First-principles data

At the r2SCAN+U+rVV10 level, Ti2V4O9 (space group C2/c) shows a volume of 10.3 Å³/atom.
According to PBE0, Li24RuNb7O32 (space group R3m) has a volume of 9.2 Å³/atom.
According to r2SCAN meta-GGA, Sc3CuGa2 (space group P-3m1) has a volume of 18.2 Å³/atom.
At the r2SCANh level, magnesium bismuthate (space group P42/mnm) shows a volume of 12.5 Å³/atom.
At the r2SCAN meta-GGA level, melilite Sr2CoSi2O7 shows a volume of 13.8 Å³/atom.
According to r2SCAN meta-GGA, cubic antiperovskite Ca3BiN has a volume of 23.3 Å³/atom. Experimentally, it has a volume of 23.36 Å³/atom (diffraction).
According to r2SCAN meta-GGA, Ta3V7Si6 (space group Cm) has a volume of 13.8 Å³/atom.
According to r2SCAN+rVV10, rock-salt scandium monoselenide (space group Fm-3m) has a volume of 20.1 Å³/atom. In the lab, it shows a volume of 20.09 Å³/atom (diffraction).